DFT results

1. AuO2F6 (space group P-1), pressure: 1 GPa: BEEF-vdW magnetic moment per atom 0.11 Bohr magnetons per atom
2. Mn-Fe-Al compound MnFe2Al (space group Fm-3m): LAK (remark: not the ground state) magnetic moment per atom 2.21 Bohr magnetons per atom; vs measured: saturation moment per atom = 0.3425 μB (2 K, spontaneous magnetization)
3. TiZrVSe6 (space group R3): rVV10 magnetic moment per atom 0.13 Bohr magnetons per atom
4. Fe-Co-Pd compound FeCo2Pd (space group P4mm): vdW-DF-cx magnetic moment per atom 1.59 Bohr magnetons per atom
5. V2MnIr2Ru (space group I4mm): AM05 magnetic moment per atom 0.64 Bohr magnetons per atom
6. MnInGaTe4 (space group I-4): PBEsol+SOC (remark: not the ground state) magnetic moment per atom 0.71 Bohr magnetons per atom
7. Ni-Co-Pd compound NiCo2Pd (space group P4mm): AM05+SOC magnetic moment per atom 1.09 Bohr magnetons per atom
8. cadmium rhodium fluoride (CdRhF6) (space group R-3): DFT-LDA magnetic moment per atom 0.12 Bohr magnetons per atom
9. cerium scandium silicide (CeScSi) (space group I4/mmm): PBEsol+U magnetic moment per atom 0.34 Bohr magnetons per atom
10. nickel phosphorus triselenide (NiPSe3) (space group C2/m): r²SCAN (remark: not the ground state) magnetic moment per atom 0.40 Bohr magnetons per atom
11. Mn-Au-Ga compound MnAu2Ga (space group Fm-3m), under uniaxial strain of +1.2% in the [110] direction: WC magnetic moment per atom 0.99 Bohr magnetons per atom
12. barium chromium fluoride (BaCrF6) (space group R-3m), pressure: 8 GPa: GGA-PBEsol magnetic moment per atom 0.25 Bohr magnetons per atom
13. MnPb2 (space group I4/mcm): rev-vdW-DF2 (remark: not the ground state) magnetic moment per atom 1.07 Bohr magnetons per atom
14. ruthenium cobalt lead oxide (RuCoPbO6) (space group P312), pressure: 6 GPa: LDA+U magnetic moment per atom 0.11 Bohr magnetons per atom
15. AgFeI4 (space group I-4): HSE (remark: not the ground state) magnetic moment per atom 0.83 Bohr magnetons per atom
16. barium chromium nickel arsenide (BaCrNiAs2) (space group I-4m2), +1.2% biaxial strain parallel to (100): r²SCAN (remark: doubtful) magnetic moment per atom 0.40 Bohr magnetons per atom